[DFT-r2SCAN] gallium antimonide, Ga-site Ni, substituted fraction x = 1/16: lattice parameter along the a axis = 6.106 angstrom, ⟨d⟩ from the doped site to its 4 NNs = 2.497 angstrom, change in average atomic volume = -1.234 %
[DFT-PBEsol] Ba2O6PdY (Fm-3m), Y-site La, substituted fraction x = 1/4: energy of substitution = 1.02 eV
[DFT-HSE06] CaSe8Y6 (Fm-3m), neutral Ca vacancy defect, 60-atom supercell (remark: doubtful): density of electronic states g(E) within roughly 0.4 eV on either side of the Fermi level = 0.340 states/eV per atom
[TM] Ir2PdZr (P4/mmm), Zr-site W, substituted fraction x = 1/8 (remark: doubtful: it includes the strain energy of another functional's geometry): energy of substitution = 1.95 eV
[DFT-PBEsol] Al2NiTi (Cmcm), (001)-oriented surface, 12.5-Å-thick slab: WF = 4.07 eV
[DFT (LDA)] AsCsCu (C2/m), (010)-oriented surface, 4.1-Å-thick slab: ionization energy = 2.91 eV
[HISS] ordered Mg0.75Zn0.25O (Imm2), (100)-oriented surface, 3.5-Å-thick slab: theoretical minimum direct band gap = 4.510 eV
[DFT (LDA)] Sc2Bi2Sb2Te9, neutral Sb-on-Te antisite (site 8 of 9) in a sheet, 30-atom cell: theoretical maximum gap around the Fermi energy = 0.769 eV, theoretical HOMO-LUMO gap = 0.000 eV
[HISS] AsPd2PtSr (C2/m), Sr-site La, substituted fraction x = 1/6: density of electronic states g(E) within roughly 0.4 eV on either side of the Fermi level = 0.340 states/eV per atom
[DFT-HSE06] Al5As5InSb (Cm), neutral As vacancy defect (site 2 of 5), 36-atom supercell (remark: doubtful): theoretical maximum gap around the Fermi energy = 0.597 eV, net spin magnetisation per cell = 0.500 μB, maximum spin magnetic moment on a single atom = 0.035 μB
[DFT-HSE06] PdScSi (Pnma), (001)-oriented surface, 11.2-Å-thick slab: theoretical band gap = 0.00 eV [lab value: bulk PdScSi (Pnma): band gap = 0 eV (a metal, no gap)]
[DD-RSH-CAM] strontium tungstate (C2/c), W-site Au, substituted fraction x = 1/4 (remark: doubtful): theoretical maximum gap around the Fermi energy = 3.440 eV
[DFT-PBEsol] CNVZr (R-3m), (11-20)-oriented surface, 7.7-Å-thick slab: density of electronic states g(E) within roughly 0.2 eV on either side of the Fermi level = 0.543 states/eV per atom
[DFT-HSE06] Co4CuNi6Pt3 (P1): density of electronic states g(E) within roughly 0.4 eV on either side of the Fermi level = 0.302 states/eV per atom, spin polarization around the Fermi energy = -31.18 %, maximum spin magnetic moment on a single atom = 2.280 μB
[DFT-HSE06] sodium yttrium pyrophosphate (P21), Na-site Li, substituted fraction x = 1/4 (remark: doubtful: the cell isn't fully relaxed): energy of substitution = 0.02 eV
[OFR2] hexagonal RuScSi: 589 nm reflectivity = 46.84 %, real part of the complex refractive index at 589 nm = 3.552, extinction coefficient at 589 nm = 2.451, real part of the complex refractive index at 193 nm = 1.607, extinction coefficient at 193 nm = 2.051
[DFT-PBEsol] Fe2Co2Al (R-3m), (0001) surface, 4.1 Å film: density of electronic states g(E) within roughly 0.2 eV on either side of the Fermi level = 0.725 states/eV per atom, spin polarization around the Fermi energy = -44.25 %, maximum spin magnetic moment on a single atom = 2.827 μB, MAE (positive for easy axis) = -0.031 meV atom⁻¹, magnetocrystalline anisotropy constant times film thickness, K·t (positive for an easy axis) = -0.181 mJ/m², atomic orbital magnetic moment (most magnetic element) = 0.062 μB
[DFT-r2SCAN] AlAs3In4N2 (R3m), (11-20)-oriented surface, 3.9-Å-thick slab: theoretical minimum direct band gap = 1.869 eV
[rev-vdW-DF2] P (P-3m1), sheet, 1 layer: mean NN distance = 2.267 angstrom, vertical distance between the top and bottom atoms = 1.249 angstrom, lattice parameter along the a axis = 3.276 angstrom
[WC] Cs2Ga2As2O (C2/m): hole effective mass (harmonic mean over directions) = 1.427 m₀
[DFT-HSE06] hafnium oxide (P42/nmc), (101)-oriented surface, 8.8-Å-thick slab: theoretical band gap = 5.96 eV [lab value: bulk HfO2 (phase not stated): band gap = 5.55 eV]
[DFT-r2SCAN] CaMgN3Ta (P21/m), (001)-oriented surface, 7.7-Å-thick slab: surface energy γ = 1.85 J/m^2
[r2SCAN+D3(BJ)] SiO2 (P212121) (remark: doubtful: it includes the strain energy of another functional's geometry): enthalpy of formation = -3.06 eV per atom [lab value: SiO2 (α-quartz, P3121): formation enthalpy = -910.4 kJ/mol (single crystal, 298 K)]
[DFT-PBEsol] Fe2Ir (C2/m) (remark: doubtful: it relaxed to a cell whose proportions differ from the given one's by over 8%): V/N = 12.0 Å3/atom